{"compound": "B₂InMg₃", "space_group": "P3m1", "method": "r2SCAN", "crystal density [g cm⁻³]": 3.66, "energy above the lowest-energy combination of other phases [meV/atom]": 52, "cohesive energy (E_coh) [eV/atom]": 3.42, "density of states at the Fermi energy [per eV per atom]": 0.23}
{"compound": "α-trimagnesium diantimonide", "system": "temperature: 300", "experiment": "thermal conductivity 1.55 W/(m K) (single crystal, in the basal plane, steady state below 300 K)", "method": "r2SCAN", "LTC in the direction of easiest heat flow at 300 K from the phonon Boltzmann equation at the r2SCAN level [W/(m K)]": 1.40, "κ_L (avg., isotopically pure, 300 K, r2SCAN-BTE) [W/(m K)]": 1.38, "four-phonon scattering fraction for heat-carrying modes at 300 K from the Boltzmann transport equation with r2SCAN [%]": 16.6, "phonon mean free path at which the normalized cumulative κ_L reaches 0.5 (BTE with r2SCAN, T = 300 K) [nm]": 6.4, "r2SCAN phonon thermal conductivity in the a direction at 300 K from Boltzmann transport theory [W/(m K)]": 1.34, "κ_ph(300 K) parallel to b from the Peierls–Boltzmann equation at the r²SCAN level [W/(m K)]": 1.34}
{"compound": "B₆Ba₂Ir₃Os₃Sr (113)", "space_group": "F222", "method": "r2SCAN", "specific surface energy [J/m2]": 1.2}
{"compound": "AgAlBe₃Te₅", "space_group": "P1", "method": "r2SCAN+rVV10", "average volume per atom [Å^3/atom]": 25}
{"compound": "Sb₂Zn", "space_group": "P4₁2₁2", "method": "r2SCAN+rVV10", "enthalpy of formation [eV/atom]": 0.0}
{"compound": "S₄SrTiTl₂ (011)", "space_group": "P2₁2₁2", "method": "r2SCAN+rVV10", "specific surface energy [J/m2]": 0.3}
{"compound": "BiIn₇Sb₂Te₆", "space_group": "P3m1", "method": "HSE06", "enthalpy of formation [eV/atom]": -0.3}
{"compound": "thallium bismuth diselenide", "space_group": "R3̄m", "method": "r2SCAN+rVV10", "enthalpy of formation [eV/atom]": -0.5}
{"compound": "CaO₇Pt₃", "space_group": "R3̄", "method": "r2SCAN", "rigidity modulus [GPa]": 27, "elastic modulus [GPa]": 74}
{"compound": "Hg₂Ni₃O₈Te", "space_group": "C2/m", "method": "r2SCAN+U", "magnetic moment [μB/atom]": 0.0}
{"compound": "AsCd₂GaS₂", "space_group": "P3m1", "method": "r2SCAN+rVV10", "enthalpy of formation [eV/atom]": -0.7}
{"compound": "SrFe3NiP12", "space_group": "R-3", "method": "r2SCAN", "rigidity modulus [GPa]": 135, "elastic modulus [GPa]": 313}
{"compound": "magnesium carbodiimide", "space_group": "I4̄2d", "experiment": "MgCN2 (R-3m): formation enthalpy -61 kcal/mol (298 K)", "method": "r2SCAN+rVV10", "enthalpy of formation [eV/atom]": -0.3}
{"compound": "O₃RhSc", "space_group": "R3c", "system": "temperature: 300, grain: 20", "method": "r2SCAN", "lattice thermal conductivity along [001] at 300 K obtained by solving the BTE with r2SCAN force constants [W/(m K)]": 29.61}
{"compound": "AgInSe₄Sn (100)", "space_group": "I4̄", "method": "r2SCAN+rVV10", "ionization potential [eV]": 6.0}
{"compound": "BaCdTe₂", "space_group": "P3m1", "method": "r2SCAN+rVV10", "frequency of the lowest-lying optic mode at the zone centre [cm⁻¹]": 36, "highest phonon frequency [cm⁻¹]": 192}
{"compound": "CsGe₈H", "space_group": "P2₁/m", "method": "HSE06 with independent particles", "HSE06 high-frequency dielectric constant in the independent-particle approximation": 12.14, "HSE06 absorption coefficient at 193 nm [per μm]": 159.21}
{"compound": "AgAu₂K₂", "space_group": "Immm", "system": "wavelength: 633, thickness: 10", "method": "PBEsol", "lowest plasma energy ħω_p over all polarisations [eV]": 2.77, "intermediate principal plasma energy normalized to the largest": 0.80, "reflectance (633 nm) [%]": 38, "negative of the ratio of the real to the imaginary part of the permittivity at 633 nm": 0.36, "L* value": 73, "CIE a*": -7}
{"compound": "Ge2Bi2Po3Te2", "space_group": "P-3m1", "method": "r2SCAN+D4", "rigidity modulus [GPa]": 22, "elastic modulus [GPa]": 55}
{"compound": "Mo₂O₁₂PdRh₃", "space_group": "Cmm2", "system": "gap: HSE06, wavelength: 365, period: 100, width: 30, height: 255", "method": "r2SCAN+U, with independent particles", "n (film, λ = 365 nm)": 2.62, "k (film, λ = 365 nm)": 1.39}
{"compound": "BiO₃Rh", "space_group": "R3c", "method": "HSE06", "magnetic moment [μB/atom]": 0.0}
{"compound": "CNSY₃", "space_group": "P3m1", "method": "HSE06", "average volume per atom [Å^3/atom]": 17}
{"compound": "O₈SiZr₃", "space_group": "I4̄2m", "method": "r2SCAN", "largest squared coupling factor of the longitudinal thickness mode [%]": 11.6, "e_33,max [C m⁻²]": 2.62, "maximum e31,f [C m⁻²]": 9.99, "highest longitudinal piezoelectric g constant [mV m/N]": 208.5, "(e31,f²/ε)_max [GPa]": 162.0, "d_h [pC/N]": 0.0}
{"compound": "selenium oxydifluoride", "space_group": "Pca2₁", "experiment": "volume 16.44 Å³/atom (diffraction)", "method": "r2SCAN+D4", "average volume per atom [Å^3/atom]": 16}
{"compound": "AuBCaPt₂", "space_group": "P4mm", "method": "r2SCAN", "bulk modulus B_0 [GPa]": 153}
{"compound": "Cu₃GaS₄", "space_group": "P222₁", "method": "r2SCAN", "reflectance difference between polarizations at 633 nm [points]": 3, "mean interband contribution to Im ε between 800 and 2500 nm": 12.7, "mean absorption cross section per unit volume of a small sphere in water at wavelengths from 700 to 1350 nm [μm² per μm³]": 35.4, "mean absorption cross section per unit volume of a small sphere in water at wavelengths from 400 to 700 nm [μm² per μm³]": 6.3}
{"compound": "zirconium silicon telluride", "space_group": "P4/nmm", "method": "r2SCAN+rVV10", "enthalpy of formation [eV/atom]": -0.9}
{"compound": "Ge₃Mn₁₆SbTe₈", "space_group": "Cmmm", "method": "r2SCAN", "computed bandgap [eV]": 0.0}
{"compound": "Ag2PS3", "space_group": "P21/c", "method": "r2SCAN", "crystal density [g cm⁻³]": 4.42, "energy above the lowest-energy combination of other phases [meV/atom]": -9, "cohesive energy (E_coh) [eV/atom]": 3.27}
{"compound": "MoNbTiV₃", "space_group": "R3m", "method": "PBEsol", "bulk modulus B_0 [GPa]": 194}
{"compound": "Cu₆LuO₂₂Ta₇", "space_group": "C2", "method": "r2SCAN+U", "crystal density [g cm⁻³]": 8.32, "energy above the lowest-energy combination of other phases [meV/atom]": 43}
{"compound": "NiGe5As4", "space_group": "I-4", "system": "temperature: 300", "method": "Boltzmann equation in PET-MAD, on a structure that the potential relaxed and DFT didn't", "remark": "without scattering by electrons; metallic, and in good metals electrons carry most of the heat; the lattice part leaves out scattering by electrons, so may be too high", "average phonon thermal conductivity at 300 K from Boltzmann transport with an ML potential [W/(m K)]": 12.89, "BTE-calculated κ_latt in the direction of easiest heat flow at 300 K (ML interatomic potential) [W/(m K)]": 13.47, "lattice thermal conductivity along the least conductive direction at 300 K (BTE, machine-learned potential) [W/(m K)]": 12.60, "κ_L anisotropy (max/min) at 300 K from the phonon BTE with an ML potential": 1.07, "κ_L,avg (300 K, isotopically pure, BTE, MLIP) [W/(m K)]": 13.22, "a-axis lattice thermal conductivity at 300 K (BTE, machine-learned potential) [W/(m K)]": 12.60}